DFT results

Compound	Space group	System	Method	Remark	Result	measured
cubic RuRhGa₂	Fm-3m	-	DFT (r2SCAN)	doubtful	Fermi-surface average of vF 8.596 10⁵ m/s	-
TaCo2Al	Fm-3m	-2.25% biaxial strain in the (001) plane, other dimensions held	SevenNet-0 (machine-learned potential)	without LO-TO splitting	ω_max(Γ) 234 cm-1	-
orthorhombic AuCuZn₂	Pmmn	-	DFT (PBEsol)	-	volume per atom 14 Å^3/atom	AuCuZn2 (Fm-3m): volume 14.26 Å³/atom (diffraction)
hexagonal Hf₄AlB₂Te	P-6m2	-	MACE-MPA-0 (machine-learned potential)	-	lowest zone-centre optic mode frequency (negative when imaginary) 59.28 cm-1	-
AgSbF6	R-3	at 6 GPa	HISS	-	calculated direct gap Eg,dir 4.975 eV	-
wurtzite GaN	P63mc	-1.2% uniaxial strain along [11-20]	vdW-DF-C09	-	calculated energy gap 1.9 eV	unstrained GaN (hexagonal, P63mc): band gap 3.45 eV
trigonal Mg₂Sc₂S₂Se₃	P-3m1	-	r2SCAN+D3(BJ)-ATM	-	volume per atom 24 Å^3/atom	-
tetragonal Sc₃AgGa₂	P4/mmm	-	PET-OMAD-S (machine-learned potential)	-	bulk modulus 82 GPa	-